DFT results

GGA-PBE predicts that simple cubic germanium has a volume per atom of 20.6 Å³/atom. In the lab, Ge (Fd-3m) shows a volume of 22.63 Å³/atom (298 K, diffraction).
GGA-PBEsol gives NbNi2Al (Fm-3m) a DOS near E_F (about ±0.2 eV) of 0.628 states/eV per atom and an average v_F of 3.219 10⁵ m/s.
GGA-PBEsol predicts that ordered GaP0.75As0.25 (Amm2) has a volume per atom of 20.7 Å³/atom.
MACE-MPA-0 (machine-learned potential) predicts that neutral O at an interstitial site (O_i) in NiAs-type magnesium telluride (supercell size: 48 atoms, chemical potential limit: Mg-rich) has a defect formation energy of -1.65 eV.
LDA predicts that a (001)-oriented surface of TiCu2 (Cmcm) (t_film = 6.5 Å) has an E_vac − E_F of 4.74 eV.
HSE06@PBE gives a (110)-oriented surface of cubic aluminum nitride (F-43m) (t_film = 4.6 Å) an electron affinity of 3.14 eV. Experiment gives AlN (phase not stated) an electron affinity of 1.9 eV (clean surface, approximate).
GGA-PBEsol gives a (001)-oriented surface of γ-TiCu (t_film = 17.5 Å) an E_vac − E_F of 4.25 eV.
MACE-MPA-0 (machine-learned potential) gives the (11-20) surface of MgZn3S2Se2 (P3m1) (9.8 Å film) a surface energy per unit area of 0.29 J m-2.
PBE+D3(BJ) predicts that a 2D sheet of VSn2S3Se3 (Cm) (2L) has an energy of cleavage of 0.40 J m-2.
RPBE+D3 predicts that the (10-10) surface of AgCl (P63mc) (3.6 Å film) has an electron affinity of 3.23 eV. Experimentally, AgCl (Fm-3m) has an electron affinity of 3 eV.
GGA-PBEsol predicts that a (100)-oriented surface of NiSn (Pnma) (t_film = 8.8 Å) (remark: doubtful) has a DOS near E_F (about ±0.2 eV) of 0.652 states/eV per atom.
GGA-PBEsol predicts that Sc2GaAlO6 (R3) has a CBM effective mass of 0.70 m₀.
GGA-PBEsol gives a neutral vacant N site (VN) in Ba3N (P-31m) (24-atom simulation cell) a DOS near E_F (about ±0.4 eV) of 1.075 states/eV per atom.
LDA gives InSbSeTe2 (R3m) (remark: without LO-TO splitting) a highest-frequency Γ mode without LO–TO splitting of 177 cm^-1.
GGA-PBE predicts that Zn incorporated on the Tl sublattice (ZnTl) in LiCa2Tl (Fm-3m) (1/8 substitution) (remark: doubtful: it includes the strain energy of another functional's geometry) has an energy of substitution of 0.80 eV.
r2SCAN+SOC predicts that Th4Al7Zn (P2/m) (distant dopant pair) has a DOS near E_F (about ±0.4 eV) of 0.729 states/eV per atom.
LDA predicts that a neutral vacant Al site (VAl) in aluminum antimonide (AlSb) (P3m1) (biaxial ε_∥ = -0.75% on (0001), 36 atoms/cell) (remark: doubtful) has a total spin moment per cell of 0.002 μB and a maximum local spin moment of 0.000 μB.
GGA-PBEsol predicts that a neutral vacant N site (VN) (site 2 of 3) in Y2Sc3N5 (R-3m) (30-atom simulation cell) has a mean radial shift ⟨Δr⟩ of the defect's first neighbours (negative if inward) of 0.104 Å and a maximum host-atom displacement Δr_max of 0.132 Å.
RPBE predicts that a (11-20)-oriented surface of CoAg (P-6m2) (t_film = 8.1 Å) has an E_vac − E_F of 4.01 eV.
rev-vdW-DF2 gives S incorporated on the Se sublattice (SSe) (next to 6 Sb) in GeSb2Se4 (R3m) (1/16 substitution) (remark: doubtful) an energy of substitution of -0.16 eV.
WC gives a (100)-oriented surface of Cd2ZnS2Se (Imm2) (t_film = 4.1 Å) (remark: doubtful: it includes the strain energy of another functional's geometry) a surface energy per unit area of 0.39 J m-2.
PBE+D3(BJ) gives the (10-10) surface of Ge3Sn (P-3m1) (10.8 Å film, hydrogen-capped) a calculated smallest valence-to-conduction band gap at the same k-point of 0.300 eV.
PBE+D3(BJ) predicts that Zn incorporated on the In sublattice (ZnIn) (site 2 of 4) in In4TeSe2S (P3m1) (1/16 substitution) has a lattice parameter a of 4.047 Å, a c of 16.63 Å, an average of the 4 shortest interatomic distances from the doping site of 2.525 Å and a ΔV_atom/V_atom of -1.965 %.
GGA-PBE gives a (100)-oriented surface of HfTi5N6 (C2/m) (t_film = 9.0 Å) an E_vac − E_F of 2.84 eV.
rev-vdW-DF2 predicts that a (100)-oriented film of platinum digermanide (PtGe2) (about 12 Å thick, with lead in place of the outermost germanium) has an E_vac − E_F of 4.22 eV.
GGA-PBE predicts that LuFeGaO4 (R3m) has a maximum local spin moment of 3.567 μB.
MACE-MPA-0 (machine-learned potential) gives HfTi2Nb3C5N (Cm) a heat of formation of -0.88 eV per atom.
vdW-DF-cx predicts that neutral Nb on the Li site (NbLi) in Li2TaNbO6 (Amm2) (30-atom host supercell, chemical potentials taken from the elemental phases) (remark: doubtful: it includes the strain energy of another functional's geometry) has a defect formation energy of 3.31 eV.
GGA-PBE gives HfWO4 (Pc) a density of 10.55 g cm⁻³, an average distance from each atom to its closest neighbor of 2.057 Å, a lattice parameter a of 5.069 Å, a lattice parameter b of 5.071 Å, a c of 5.341 Å and a lattice parameter β (conventional cell) of 102.2 degrees.
LDA gives a (10-10)-oriented surface of lead sulfide (PbS) (P6_3mc) (t_film = 10.7 Å) an E_vac − E_VBM of 5.20 eV. Experimentally, PbS (Fm-3m) has an ionisation energy of 5 eV (photoemission threshold).
PET-OMat-S (machine-learned potential) gives a neutral vacant Si site (VSi) in Ir2ZnSi2 (P-3m1) (30-atom host supercell, chemical potentials taken from the elemental phases) a defect formation energy of 1.87 eV.
GGA-PBEsol predicts that Y incorporated on the Sr sublattice (YSr) in Sr2ZnN2 (I4/mmm) (1/10 substitution) (remark: doubtful) has an energy of substitution of -1.18 eV.